First-principles data

formula & symmetry & system & functional & volume per atom [Å3/atom] & experiment \\
\hline
rhombohedral MoWB$_4$ & R$\bar{3}$m & R-3m order with 14% unlike pairs & PET-OMat-S (machine-learned potential) & 9.2 & - \\
orthorhombic YLuCu$_2$In$_4$ & Amm2 & - & DFT (r2SCAN) & 21.0 & - \\
trigonal InAl$_3$SbAs$_3$ & P3m1 & +2% biaxial strain in the (0001) plane & hybrid DFT (HSE06) & 26.5 & - \\
orthorhombic ZnSiBiSb & I2$_1$2$_1$2$_1$ & - & MACE-MPA-0 (machine-learned potential) & 29.7 & - \\
rhombohedral lanthanum bromide & R$\bar{3}$ & - & r2SCAN+D3(BJ) & 40.2 & LaBr3 (P63/m): volume = 30.98 Å³/atom (diffraction) \\
triclinic RbKH$_2$S$_2$O$_6$ & P1 & -3% uniaxial strain along [001] & hybrid DFT (HSE06) & 14.8 & - \\
orthorhombic CdZn$_2$STe$_2$ & C222 & +1% biaxial strain in the (001) plane & DFT-PBEsol & 24.2 & - \\
Fe3PtPd2Ni2 & Amm2 & +0.5% biaxial strain in the (010) plane & DFT-PBEsol & 12.7 & - \\